First-principles data

With HLE17, we obtain for C7H8O2Te (#2) an electron effective mass m* of 3.01 m_e.
With PET-OMat-S (machine-learned potential), we obtain for ZrMoSi (#139) a cell volume per atom of 17.2 Å³ per atom.
Calculations on CrCo3 (#47) with PBEsol yield a mass density of 9.275 g/cm3, a mean distance to the closest neighbouring atom of 2.425 angstrom, a unit-cell parameter a of 2.430 angstrom, a cell length b of 3.450 angstrom, a length of lattice vector c of 4.885 angstrom and an average of the 12 shortest interatomic distances from the Co site of 2.436 angstrom.
Calculations on Y4Zn3Ga (#166) (uniaxial [1-100] strain of +2.4%) with PET-OMat-S (machine-learned potential) yield an energy difference ΔE with respect to the unstrained lattice of 3.568 meV atom⁻¹ and a uniaxial stress (tension positive) of 2.037 GPa.
With PBEsol, we obtain for SmNiSi (#109) an E_form of -0.64 eV per atom.
With r2SCAN, we obtain for Mg4FeSTe4 (#82) a cell volume per atom of 30.2 Å³ per atom.
With HSE06, we obtain for LaHgGa (#194) a lowest zone-centre optic mode frequency (negative when imaginary) of -148.3 cm^-1.
With r2SCAN, we obtain for RuIn3 (#136) a B_0 of 94 GPa.
Calculations on C6H5FN2 (P-1) (at 1.5 GPa) with r2SCAN+D3(BJ) yield a maximum first-shell N–neighbour separation r_max of 1.431 angstrom and a relative volume change of -9.014 %.
Calculations on CaLaAuCd (#216) with PET-OMAD-S (machine-learned potential) yield a Hill shear modulus of 22.00 GPa, an E_Hill of 58.30 GPa, a c11 of 77.36 GPa, a c12 of 44.56 GPa, a c44 of 26.78 GPa and a ν_H of 0.325.
With PET-OMat-S (machine-learned potential), we obtain for Nb3Mn5Co3Zn (#156) a lowest zone-centre optic mode frequency (negative when imaginary) of 99.44 cm^-1.
With MACE-MPA-0 (machine-learned potential), we obtain for Ni3Sn (#225) a cell volume per atom of 13.0 Å³ per atom. In the lab, it shows a volume of 13.37 Å³/atom (diffraction).
With MGGAC, we obtain for Ag9Li (#47) (remark: doubtful: the k-mesh, or the interpolation on it, may be too coarse) an average DOS within approximately ±0.2 eV of the Fermi level of 0.267 states/eV per atom.
Calculations on ZrCdAl2 (#123) with vdW-DF2 yield an average DOS within approximately ±0.2 eV of the Fermi level of 0.300 states/eV per atom, an average v_F of 7.204 10⁵ m/s, a Hill shear modulus of 50.24 GPa, an E_Hill of 124.7 GPa, a c11 of 142.8 GPa and a c12 of 54.76 GPa.
Calculations on Ba2SnPbO6 (P4/mmm) with r2SCAN+rVV10 yield a cell volume per atom of 14.8 Å³ per atom.
Calculations on Hf4AlC2As (#187) (constrained to the Hf4SnC2As lattice) with LDA yield a calculated E_gap of 0.00 eV.